Calculated properties

Calculations on Zr3TiN4 (P-6m2) with GGA-PBEsol yield a rigidity modulus of 169 GPa and an elastic modulus of 420 GPa.

With HSE, we obtain for ordered In0.5Al0.5Sb (I-42d, No. 122) a calculated energy gap of 1.34 eV.

With r2SCAN+rVV10, we obtain for half-Heusler SnIrTa (1 1 1) (remark: may be polar) a surface energy of 2.37 J m-2.

With DD-r2SCANH, we obtain for kyanite (Al2SiO5) a calculated energy gap of 9.93 eV. When Al2SiO5 (P-1) is measured, the band gap is 9.4 eV (kyanite, 300 K, normal-incidence specular reflectance).

With r2SCAN with the gap of HSE06, with independent particles, we obtain for tri-α-PbO2-type Ta2ZnO6 an extinction coefficient κ of the film at a wavelength of 193 nm of 1.24 and an optical constant n of the film at a wavelength of 193 nm of 3.00.

With r²SCAN, we obtain for BiCaNa (F-43m, No. 216) a net magnetic moment μ of 0.00 μ_B/atom.

With r2SCAN+rVV10, we obtain for PdRb4 (Pmmn, No. 59) a rigidity modulus of 2 GPa and an elastic modulus of 6 GPa.

Calculations on RhYSi2 (1 0 1) (Cmcm, No. 63) with r2SCAN+rVV10 yield a work function of 4.37 eV.

Calculations on Mg4Ni6Ge2O16As (Cm, No. 8) with r²SCAN yield a formation enthalpy of -1.83 eV/atom.

With r2SCAN with the gap of HSE06, with independent particles, we obtain for ordered GaSb0.75As0.25 (I-42m, No. 121) an extinction coefficient κ of the film at a wavelength of 365 nm of 1.68 and an optical constant n of the film at a wavelength of 365 nm of 3.88.

Calculations on Mo4Ga3Se10S (P321, No. 150) with r2SCAN+rVV10 yield a net magnetic moment μ of 0.00 μ_B/atom.

With r²SCAN, we obtain for LaTaO6Te (Pna2_1, No. 33) a formation enthalpy of -2.70 eV/atom.

Calculations on CuAgSb2Se4 (C2/c, No. 15) with HSE yield a calculated Eg (direct) of 1.65 eV.

With r2SCAN, from the Fermi surface, we obtain for La3CCl3 (I4_132, No. 214) an average plasma frequency ωp of 1.60 eV.

Calculations on GeSi2As (R-3m) with r2SCAN+D4 yield a V/N of 22.0 Å^3/atom.

Calculations on Ta2Zr2HfO11 (C2, No. 5) with HSE yield a calculated Eg (direct) of 5.02 eV.

Calculations on Sn3TeS5 (10-10) (P31m, No. 157) with r2SCAN+rVV10 yield a surface energy of 0.50 J m-2.

With r2SCAN+rVV10, we obtain for Y3Te2I (P-3m1, No. 164) a net magnetic moment μ of 0.00 μ_B/atom.

Calculations on TiZnK2Se4 (I-42m, No. 121) (window: 150 450) with HSE yield a position of the strongest Raman peak between 150 and 450 cm⁻¹ (HSE06) of 223 cm-1, a HSE06-calculated scattering efficiency S of the strongest Raman band in the 150–450 cm⁻¹ region of 1115.2 10⁻⁹ per cm and steradian, a total Raman scattering efficiency in the 150–450 cm⁻¹ range (HSE06, LO modes excluded) of 1379.4 10⁻⁹ per cm and steradian, an area of the most intense Raman band in the 150–450 cm⁻¹ range as a percentage of the full-spectrum area (HSE06) of 51 % and a maximum phonon frequency ω_max at Γ (HSE06, no NAC) of 326 cm-1.

Calculations on Bi2Pt2MgLu (P-4m2, No. 115) with Meep, on r2SCAN+rVV10 yield a contrast for dense lines and spaces on the mask of 94.4 % and a reticle-induced offset in best focus between two pitches of 7.0 nm.

Calculations on β-PbO (Pbcm) with r²SCAN yield a V/N of 20.5 Å^3/atom. In experiments on it, the volume is 19.22 Å³/atom (diffraction).

Calculations on 2H-VTe2 (P6_3/mmc, No. 194) with r2SCAN+D4 yield a mass density of 6.41 g cm⁻³ and an energy above the convex hull of competing phases of 136 meV atom⁻¹.

With r2SCAN, harmonic, we obtain for NaN3 (I4/mcm, No. 140) a lowest Γ-point optical phonon frequency (r2SCAN, negative if imaginary) of 126 cm-1, a frequency of the top phonon branch at Γ at the r2SCAN level, ignoring LO-TO splitting of 2128 cm-1, a minimum r2SCAN phonon frequency at cell-doubling zone-boundary points (negative if imaginary) of 85 cm-1, a wavenumber of the largest imaginary mode at the r²SCAN level (written as negative, 0 if absent) of 0 cm-1, an ω_max (r2SCAN) of 2196 cm-1 and a mean vibrational frequency from the r²SCAN functional of 516 cm-1.

Calculations on GaIn8Ag3 (1 1 2) (P422, No. 89) with GGA-PBEsol yield a surface energy of 0.59 J m-2.